Computed values

| Formula | Symmetry | Method | Remark | Maximum zone-center phonon frequency (no LO-TO splitting) [1/cm] | observed |
|---|---|---|---|---|---|
| monoclinic B3As3N8 | Pm, no. 6 | PET-OMat-S+D3(BJ) (machine-learned potential) | without LO-TO splitting | 1230 | - |
| rhombohedral AgTlSe2 (silver thallium selenide) | R-3m, no. 166 | PET-OMat-S (machine-learned potential) | without LO-TO splitting | 114 | - |
| trigonal Rb2PdC2 (rubidium palladium carbide) | P-3m1, no. 164 | PBEsol | without LO-TO splitting | 1841 | highest zone-centre phonon = 1842 cm⁻¹ (powder, Raman) |
| InGaS2 | P-6m2 | PBE+D3 | without LO-TO splitting | 337 | - |